Simulation summary

At the GGA-PBE level, IKO4 (F-43m) shows a density ρ of 2.542 g/cm^3, an average nearest-neighbour interatomic distance of 2.110 Å, an a of 8.439 Å and a K-site bond length averaged over the 12 nearest neighbours of 3.498 Å. In experiments on IKO4 (tetragonal, H0_4, I41/a), the density is 3.618 g/cm³.

According to GGA-PBEsol, Al3CoCu2 (P4/mmm) has a density ρ of 5.987 g/cm^3, an average nearest-neighbour interatomic distance of 2.503 Å, an a of 2.894 Å, a lattice parameter c of 8.843 Å and a Co-site bond length averaged over the 8 nearest neighbours of 2.450 Å.

According to r²SCAN, CrN3RuW (P3m1) (remark: doubtful: the cells may be in different spin or electronic states, so their differences needn't come from the stated change) has a density ρ of 10.88 g/cm^3, an average nearest-neighbour interatomic distance of 2.059 Å, an a of 2.806 Å and a lattice parameter c of 8.483 Å.

According to GGA-PBE, BiLa4Sb (Cmmm) has a density ρ of 7.277 g/cm^3, an average nearest-neighbour interatomic distance of 3.302 Å, an a of 6.642 Å, a unit-cell edge length b of 18.34 Å and a lattice parameter c of 6.642 Å.

At the GGA-PBE level, α-tungsten shows a density ρ of 18.91 g/cm^3, an average nearest-neighbour interatomic distance of 2.757 Å, an a of 3.184 Å and a W-site bond length averaged over the 8 nearest neighbours of 2.757 Å. As measured, it has a density of 19.2 g/cm³ (bcc, 293 K) and a = 3.165 Å (α, bcc, 298 K).

At the GGA-PBEsol level, C2CoLu2Ru (Pmmm) shows a density ρ of 10.35 g/cm^3, an average nearest-neighbour interatomic distance of 2.023 Å, an a of 3.530 Å, a unit-cell edge length b of 3.818 Å, a lattice parameter c of 6.357 Å and a Ru-site bond length averaged over the 2 nearest neighbours of 1.909 Å.

At the r²SCAN level, BaO3W (Pm-3m) shows a density ρ of 9.229 g/cm^3, an average nearest-neighbour interatomic distance of 2.193 Å, an a of 4.050 Å and a W-site bond length averaged over the 6 nearest neighbours of 2.025 Å.

According to GGA-PBEsol, La2InGaO6 (R3) has a density ρ of 6.669 g/cm^3, an average nearest-neighbour interatomic distance of 2.105 Å, an a of 5.646 Å, a lattice parameter c of 15.11 Å and a La-site bond length averaged over the 6 nearest neighbours of 2.430 Å.

At the GGA-PBEsol level, Ag2H4Pt (I4/mmm) shows a density ρ of 9.417 g/cm^3, an average nearest-neighbour interatomic distance of 1.852 Å, an a of 5.092 Å, a lattice parameter c of 5.643 Å and an Ag-site bond length averaged over the 8 nearest neighbours of 2.290 Å.

At the rVV10 level, B2N3Sc (Amm2) shows a density ρ of 2.898 g/cm^3, an average nearest-neighbour interatomic distance of 1.551 Å, an a of 5.880 Å, a unit-cell edge length b of 2.681 Å, a lattice parameter c of 15.78 Å and a Sc-site bond length averaged over the 3 nearest neighbours of 2.009 Å.

At the r²SCAN level, InLa2LuO6 (R3) shows a density ρ of 7.183 g/cm^3, an average nearest-neighbour interatomic distance of 2.225 Å, an a of 5.864 Å, a lattice parameter c of 15.46 Å and an In-site bond length averaged over the 6 nearest neighbours of 2.224 Å.

According to GGA-PBE, Ga4NSb3 (Amm2) has a density ρ of 5.496 g/cm^3, an average nearest-neighbour interatomic distance of 2.337 Å, an a of 4.123 Å, a unit-cell edge length b of 8.329 Å, a lattice parameter c of 11.58 Å and a N-site bond length averaged over the 4 nearest neighbours of 2.161 Å.

At the GGA-PBE level, NbSi6VW (I4mm) shows a density ρ of 6.649 g/cm^3, an average nearest-neighbour interatomic distance of 2.588 Å, an a of 3.217 Å, a lattice parameter c of 23.95 Å and a V-site bond length averaged over the 10 nearest neighbours of 2.592 Å.

According to PBE+D3(BJ), Hf2ZrS6 (P-3m1) has a density ρ of 5.471 g/cm^3, an average nearest-neighbour interatomic distance of 2.543 Å, an a of 3.610 Å, a lattice parameter c of 17.23 Å and a Zr-site bond length averaged over the 6 nearest neighbours of 2.552 Å.

At the GGA-PBEsol level, C2TaV (P4/mmm) shows a density ρ of 10.60 g/cm^3, an average nearest-neighbour interatomic distance of 2.150 Å, an a of 3.054 Å, a lattice parameter c of 4.299 Å and a V-site bond length averaged over the 6 nearest neighbours of 2.156 Å.

According to r²SCAN, Cu9In2Sn (P-3m1) has a density ρ of 9.144 g/cm^3, an average nearest-neighbour interatomic distance of 2.687 Å, an a of 5.411 Å, a lattice parameter c of 6.592 Å and a Cu-site bond length averaged over the 12 nearest neighbours of 2.701 Å.

At the GGA-PBE level, FeTe6Zn5 (P3m1) shows a density ρ of 5.419 g/cm^3, an average nearest-neighbour interatomic distance of 2.661 Å, an a of 4.346 Å, a lattice parameter c of 21.51 Å and a Fe-site bond length averaged over the 4 nearest neighbours of 2.643 Å.

According to GGA-PBE, Ca2SiZn3 (R-3m) has a density ρ of 4.287 g/cm^3, an average nearest-neighbour interatomic distance of 2.876 Å, an a of 5.408 Å, a lattice parameter c of 13.96 Å and a Zn-site bond length averaged over the 6 nearest neighbours of 2.737 Å.

According to GGA-PBE, RuNiIrAl2 (I4mm) has a density ρ of 9.973 g/cm^3, an average nearest-neighbour interatomic distance of 2.484 Å, an a of 3.019 Å, a lattice parameter c of 14.83 Å and an Ir-site bond length averaged over the 14 nearest neighbours of 2.822 Å.

At the GGA-PBEsol level, spinel magnesium thioaluminate shows a density ρ of 2.622 g/cm^3, an average nearest-neighbour interatomic distance of 2.413 Å, an a of 10.15 Å and an Al-site bond length averaged over the 6 nearest neighbours of 2.423 Å.

According to GGA-PBEsol, Mg2ScAl3O8 (R-3m) has a density ρ of 3.551 g/cm^3, an average nearest-neighbour interatomic distance of 1.944 Å, an a of 5.794 Å, a lattice parameter c of 14.60 Å and a Mg-site bond length averaged over the 4 nearest neighbours of 1.973 Å.

According to GGA-PBE, MnCrOS (Pm) has a density ρ of 4.539 g/cm^3, an average nearest-neighbour interatomic distance of 2.038 Å, an a of 5.893 Å, a unit-cell edge length b of 3.257 Å, a lattice parameter c of 5.926 Å and a ∠(a, c) of the conventional cell of 94.50 degrees.

According to GGA-PBEsol, In2AuSb3 (P-3m1) has a density ρ of 8.438 g/cm^3, an average nearest-neighbour interatomic distance of 2.886 Å, an a of 4.213 Å, a lattice parameter c of 10.14 Å and an Au-site bond length averaged over the 6 nearest neighbours of 2.794 Å.

At the r²SCAN level, Au2GeS4Zn (I-42m) shows a density ρ of 6.479 g/cm^3, an average nearest-neighbour interatomic distance of 2.330 Å, an a of 5.361 Å, a lattice parameter c of 11.78 Å and a Ge-site bond length averaged over the 4 nearest neighbours of 2.256 Å.

At the GGA-PBE level, Nb3CoPd2Ge3 (Amm2) shows a density ρ of 9.126 g/cm^3, an average nearest-neighbour interatomic distance of 2.512 Å, an a of 3.800 Å, a unit-cell edge length b of 11.46 Å, a lattice parameter c of 6.421 Å and an avg. 1NN shell distance (Nb site) of 2.834 Å.

According to DFT-LDA, CaH2 (P42/mnm) has a density ρ of 1.591 g/cm^3, an average nearest-neighbour interatomic distance of 2.190 Å, an a of 4.926 Å, a lattice parameter c of 3.622 Å and a Ca-site bond length averaged over the 6 nearest neighbours of 2.213 Å. In experiments on CaH2 (orthorhombic, Pnma), the density is 1.9 g/cm³ (calculated from unit cell).

At the GGA-PBE level, ordered Na2S0.5Se0.5 (Amm2) shows a density ρ of 2.536 g/cm^3, an average nearest-neighbour interatomic distance of 2.891 Å, an a of 6.734 Å, a unit-cell edge length b of 4.805 Å, a lattice parameter c of 8.217 Å and an avg. 1NN shell distance (Na site) of 3.010 Å.

According to GGA-PBE, PbAuOF (P4/nmm) has a density ρ of 11.21 g/cm^3, an average nearest-neighbour interatomic distance of 2.591 Å, an a of 3.808 Å, a lattice parameter c of 8.978 Å and an Au-site bond length averaged over the 4 nearest neighbours of 2.672 Å.

At the GGA-PBEsol level, Sn2GeSiO8 (I-4) shows a density ρ of 6.396 g/cm^3, an average nearest-neighbour interatomic distance of 1.786 Å, an a of 4.753 Å, a lattice parameter c of 10.71 Å and a Sn-site bond length averaged over the 8 nearest neighbours of 2.200 Å.

At the rVV10 level, ordered NbTe0.5Se0.5 (P3m1) shows a density ρ of 7.446 g/cm^3, an average nearest-neighbour interatomic distance of 2.762 Å, an a of 3.443 Å, a lattice parameter c of 25.57 Å and an avg. 1NN shell distance (Nb site) of 2.772 Å.

According to GGA-PBE, rhombohedral AlBiO3 has a density ρ of 8.237 g/cm^3, an average nearest-neighbour interatomic distance of 1.982 Å, an a of 5.424 Å, a lattice parameter c of 13.48 Å and a Bi-site bond length averaged over the 6 nearest neighbours of 2.426 Å. Experimentally, AlBiO3 (R3c) has a density of 8.201 g/cm³ (perovskite, from unit-cell volume) and a = 5.375, c = 13.391 Å (powder).

At the GGA-PBE level, Li4CaHgSn2 (R-3m) shows a density ρ of 4.997 g/cm^3, an average nearest-neighbour interatomic distance of 2.838 Å, an a of 4.860 Å, a lattice parameter c of 24.66 Å and a Hg-site bond length averaged over the 8 nearest neighbours of 2.866 Å.